Compound, Symmetry, System, Method, Remark, Result, observed
BaIn2O4, "P6322, no. 182", -, r²SCANh+SOC, -, calculated bandgap 2.64 eV, "BaIn2O4 (monoclinic, P21/c): band gap = 2.8 eV (powder, diffuse reflectance)"
Nb4Mo, "I4/m, no. 87", "+1% biaxial strain parallel to (001), zero out-of-plane strain", PBEsol, -, lowest optical-branch frequency at the BZ center (negative for an imaginary mode) 162.9 cm-1, -
Mg3BeN2O, "P4/mmm, no. 123", -, r2SCAN, -, volume per atom 10.2 Å^3/atom, -
cubic ZrO2, Fm-3m, -, r2SCAN, -, ω_max(Γ) of the simulation cell 691.1 cm-1, -
Li2Mg2InGaO6, "C2, no. 5", -, SG4, -, longitudinal sound speed in the polycrystalline material 7.291 km/s; polycrystalline transverse sound velocity 4.338 km/s; Debye temperature ΘD from the average sound velocity 674.0 K, -
Fe2CrCSn, P4/mmm, -1.5% uniaxial strain along [001], r²SCAN+rVV10, -, net magnetization 1.27 μ_B/atom, -
Ta2WRu, "Fm-3m, no. 225", -, PBEsol, -, volume per atom 16.0 Å^3/atom, -
RhPd3Zn4, P4/mmm, -, PET-OMat-S (machine-learned potential), -, formation enthalpy -0.55 eV per atom, -
CsLi2BiBr6, "R-3, no. 148", ε_biax = -0.5% in the (10-10) plane, PBEsol, -, E_strain 0.140 meV/atom; mean in-plane stress σ∥ (positive = tensile) -0.126 GPa, -
KBaOH, "P4/nmm, no. 129", -, LDA, doubtful: it includes the strain energy of another functional's geometry, formation enthalpy -1.32 eV per atom, -
CsVN2, "Fd-3m, no. 227", -, HSE06, -, volume per atom 17.7 Å^3/atom, -
Zr3Zn, Pm-3m, -, WC, doubtful, Fermi-surface average of vF 2.891 10⁵ m/s, -
Al3InN2PAs, P1, -, AM05, doubtful: it includes the strain energy of another functional's geometry, mixing energy relative to In4N2PAs and Al4N2PAs in the I-4 structure -2.350 meV/atom, -
Ge6SSeTe4, "P3m1, no. 156", ε_biax = -1% in the (0001) plane, rSCAN, -, calculated bandgap 0.34 eV, -
Mo3Al, Cmcm, on the lattice of Ta3Al, LDA, -, calculated bandgap 0.00 eV, "unstrained Mo3Al (Pm-3n): band gap = 0 eV (a metal, no gap)"
Nb2PtNi, P4/mmm, -, PBEsol, -, incompressibility 231 GPa, -
Al4SnO8, "C2/m, no. 12", -, PBEsol+D3, -, volume per atom 10.6 Å^3/atom, -
Ba5In, P4/mmm, -, PBEsol, -, "near-Fermi-level density of states (DOS, window half-width ≈ 0.4 eV) 1.417 states/eV per atom; ω_max(Γ) of the simulation cell 98.27 cm-1", -
chromium monoboride, "Cmcm, no. 63", -, HSE06, -, "near-Fermi-level density of states (DOS, window half-width ≈ 0.2 eV) 0.410 states/eV per atom; Fermi-surface average of vF 4.970 10⁵ m/s", -
AgCuGa2, Pmm2, -, r²SCAN+rVV10, -, calculated bandgap 0.00 eV, -
KBeP, "P63/mmc, no. 194", -, LMBJ, -, calculated bandgap 2.27 eV, -
Mg3Zn2STe4, "Cm, no. 8", -, HSE06, -, formation enthalpy -0.94 eV per atom, -
fcc Ca, Fm-3m, +3% uniaxial strain along [111], SCAN, -, "near-Fermi-level density of states (DOS, window half-width ≈ 0.2 eV) 1.157 states/eV per atom; Fermi-surface average of vF 4.557 10⁵ m/s; unscreened plasma energy averaged over polarisation directions 4.735 eV; unscreened plasma energy in the basal plane 4.798 eV; Drude plasma energy ħω_p along the c axis 4.606 eV; direction-averaged ρλ 12.31 10⁻¹⁶ Ω m²", -
AgCuGa2O4, "P-6m2, no. 187", -, PET-OMat-S (machine-learned potential), -, volume per atom 11.9 Å^3/atom, -
Mo2Ru3Ag2Rh, "Amm2, no. 38", -, PET-OMat-S (machine-learned potential), -, incompressibility 204 GPa, -
ScPb2TaO6, "Amm2, no. 38", -, r2SCAN, doubtful: two programs disagree under PBEsol, me* 0.36 m₀, -
magnesium thioindate, "I-42m, no. 121", -, LDA, -, volume per atom 23.7 Å^3/atom, MgIn2S4 (Fd-3m): volume = 21.80 Å³/atom (diffraction)
ScAl3N4, P3m1, +0.5% biaxial strain in the (0001) plane, HSE06, -, calculated bandgap 4.25 eV, -
palladium monogermanide, "P213, no. 198", -, MS-PBEl, doubtful: the cell isn't fully relaxed, "near-Fermi-level density of states (DOS, window half-width ≈ 0.2 eV) 0.329 states/eV per atom", -
Li3PSSe3, "Cm, no. 8", -, MACE-MPA-0 (machine-learned potential), -, lowest optical-branch frequency at the BZ center (negative for an imaginary mode) 58.35 cm-1, -
Zn2CdTeO6, "R3, no. 146", -, r2SCAN, -, lowest optical-branch frequency at the BZ center (negative for an imaginary mode) 93.95 cm-1; average high-frequency dielectric constant 4.255; long-wavelength refractive index n∞ averaged over polarisation directions 2.063, -
KRbNa2S2, "P4mm, no. 99", -, PET-OMAD-S+D3(BJ) (machine-learned potential), -, elastic stiffness c44 12.93 GPa; polycrystalline Poisson's ratio ν (Hill average) 0.277; longitudinal sound speed in the polycrystalline material 4.271 km/s; polycrystalline transverse sound velocity 2.372 km/s; Debye temperature ΘD from the average sound velocity 270.0 K, -